Calculated properties

Sn₂SiGe₃ [#156], (112̄0) surface plane, slab thickness 4.2 Å, H-passivated; WC; electron affinity 3.21 eV
InAl₂GaO₆ [#146]; r²SCAN (remark: doubtful); directionally averaged hole effective mass (harmonic mean) 1.903 mₑ
In₂Al₄NAs₅ [#156], In_Al (q = 0) (site 2 of 4), relative to the pure elements, supercell of 36 atoms; r²SCAN (remark: doubtful: it includes the strain energy of another functional's geometry); formation energy E_f 0.66 eV
Bi₂Sb₂SeTe₅ [#6], 2D form, 2 ML; PBE+D3(BJ); average electron effective mass 0.09 mₑ
NbWTi₂O₈ [#6]; DFT-LDA; heat of formation -3.03 eV per atom
GaAl₂P₃ [#119], (100) surface plane, t_film = 5.8 Å; GGA-PBE; ionization energy 5.58 eV
Ge₂BiSbTe₅ [#8]; GGA-PBEsol (remark: doubtful: the cell and its end members may not have kept one structure); mixing energy relative to Ge₂Sb₂Te₅ and Ge₂Bi₂Te₅ in the Cm structure 0.851 meV atom⁻¹
C, 2D form; DFT-LDA; work function φ 4.49 eV
Si3Ge2Sn [P3m1], (11-20) surface, 4.1 Å film, hydrogen-capped; DFT-LDA; ionization energy 4.98 eV
HfZr₃Nb₂N₆ [#187], V_Zr (q = 0) (site 1 of 2), periodic cell with 48 atoms; GGA-PBEsol; DOS near E_F (about ±0.4 eV) 0.287 states/eV per atom
In₆SbAs₂P₃ [#157], Sn_In (next to 2 As, 1 P and 1 Sb), site fraction 1/18; r²SCAN (remark: doubtful); substitution energy 1.01 eV
Zr₂N₂S [#12], As_S, +2.4% biaxial strain in the (112̄0) plane, 1/7 doping; GGA-PBEsol; substitution energy 2.76 eV
L12 TaCo₃, (111) surface plane, t_film = 4.1 Å; GGA-PBE; DOS near E_F (about ±0.2 eV) 1.855 states/eV per atom
InN, (112̄0)-oriented slab, thickness ≈ 7 Å, Ga substituted for the outermost In; r²SCAN; ionization energy 5.90 eV
BaIn4, (100) film, about 7 Å thick, with Al for the outermost In; r2SCAN+rVV10; work function φ 3.80 eV
ZnTe; PET-OMat-S+D3(BJ) (machine-learned potential); volume per atom 28.2 Å³/atom; vs expt.: volume 28.22 Å³/atom (diffraction)